r2SCAN run on Li3LaPd2 [P6/mmm, no. 191] finished: mean atomic volume = 19 Å³/atom
r2SCAN run on Zr5Pb3B [P6_3/mcm, no. 193] finished: mean atomic volume = 21 Å³/atom
r2SCAN+rVV10 run on La2Si5 [Cmmm, no. 65] finished: mean atomic volume = 22 Å³/atom
r2SCAN run on ZrAgZn [P63/mmc] finished: mean atomic volume = 18 Å³/atom
r2SCAN run on BaGaN [C2/m] finished: mean atomic volume = 24 Å³/atom
r2SCAN+rVV10 run on Sc4GaS3 [I4/mmm, no. 139] finished: mean atomic volume = 18 Å³/atom
r2SCAN run on CaPt3Si2 [C2/m] finished: mean atomic volume = 17 Å³/atom
r2SCAN+rVV10 run on PdGeS3 [C2/m] finished: mean atomic volume = 21 Å³/atom
r2SCAN+rVV10 run on Ga2V3O8 [R-3m, no. 166] finished: mean atomic volume = 11 Å³/atom
HSE06 run on MgSbF5 [P2_1/c, no. 14] finished: mean atomic volume = 14 Å³/atom
r2SCAN+U run on GeVO2 [C2/m, no. 12] finished: mean atomic volume = 12 Å³/atom
r2SCAN+rVV10 run on TlGe3SbTe5 [Cm, no. 8] finished: mean atomic volume = 30 Å³/atom
PBEsol run on cubic Laves phase HfCr2 finished: mean atomic volume = 14 Å³/atom
r2SCAN run on DyZrSb [I4/mmm] finished: mean atomic volume = 25 Å³/atom
PBEsol run on Ti5Sn4 [P6_3/mcm, no. 193] finished: mean atomic volume = 19 Å³/atom
r2SCAN+rVV10 run on Mg2SnSiAs4 [I-4] finished: mean atomic volume = 25 Å³/atom
r2SCANh run on Zn16Nb7PN24 [Pm] finished: mean atomic volume = 12 Å³/atom
r2SCAN+rVV10 run on Mg2CdSe3 [C2/c, no. 15] finished: mean atomic volume = 21 Å³/atom
r2SCAN+rVV10 run on Rb4TlSbCl12 [I4_1/amd, no. 141], spin polarisation off finished: mean atomic volume = 28 Å³/atom
r2SCAN run on Gd2Mn3Cu9P7 [P-6, no. 174] finished: mean atomic volume = 14 Å³/atom [experiment: volume 14.43 Å³/atom (173 K, diffraction)]
r2SCANh run on PbHg7Zn8S16 [P1, no. 1] finished: mean atomic volume = 23 Å³/atom
r2SCAN run on ZnAlPS [R3m, no. 160] finished: mean atomic volume = 20 Å³/atom
r2SCAN run on Cu2SiSeS2 [Cmc2_1, no. 36] finished: mean atomic volume = 19 Å³/atom
r2SCAN+rVV10 run on PbZnF6 [R-3] finished: mean atomic volume = 13 Å³/atom [experiment: volume 13.86 Å³/atom (diffraction)]